Simulation summary

With r2SCAN+rVV10, we obtain for YPaBr8 [Cm] a net magnetic moment μ of 0.0 μ_B/atom.
With r2SCAN meta-GGA, we obtain for B$_2$Ir$_6$TaZr [Fm$\bar{3}$m, No. 225] an E$_{form}$ of -0.4 eV per atom.
Calculations on NiSbSe [P213] with r2SCAN meta-GGA yield a mean atomic volume of 19 Å³ per atom. In experiments on it, the volume is 18.79 Å³/atom (diffraction).
Calculations on Al$_2$BFeO$_6$ [Pmn2$_1$, No. 31] with r2SCAN+U yield a maximum local magnetic moment of 3.85 Bohr magnetons, a magnetization of 0.00 T and an energy of the lowest non-ferromagnetic order relative to the ferromagnetic state of -2 meV per magnetic atom.
Calculations on F$_4$ORbRu [C2/m, No. 12] with r2SCAN+rVV10 yield an E$_{form}$ of -2.2 eV per atom.
Calculations on Sr3Mn2O7 [I4/mmm] (no spin) with DFT (PBE) yield a shear modulus μ of 77 GPa and a tensile modulus of 198 GPa.
With r2SCAN+U, we obtain for Rb2LiMoF6 [Fm-3m] (remark: the magnetic order is undecided) a maximum local magnetic moment of 1.75 Bohr magnetons, a magnetization of 0.00 T and an energy of the lowest non-ferromagnetic order relative to the ferromagnetic state of 0.0 meV per magnetic atom.
Calculations on ClGdO$_2$Tl$_2$ [P$\bar{3}$m1, No. 164] with r2SCAN+rVV10 yield a net magnetic moment μ of 0.0 μ_B/atom.
Calculations on CrGaS$_2$ [R3m, No. 160] with r2SCAN+rVV10 yield a net magnetic moment μ of 0.8 μ_B/atom.
Calculations on Au$_4$Sc [I4/m, No. 87] with DFT (PBE) yield a mean atomic volume of 18 Å³ per atom.
Calculations on Cs2Co2O5 [R-3] with r2SCAN meta-GGA yield a mean atomic volume of 23 Å³ per atom.
Calculations on CaSeO4 [I41/a] with an optimally tuned hybrid (PBE-based) yield a short-range HFX fraction α$_{SR}$ (tuned) of 30.3 % and a WF spread Ω for the orbital used to tune the hybrid of 1.87 Å².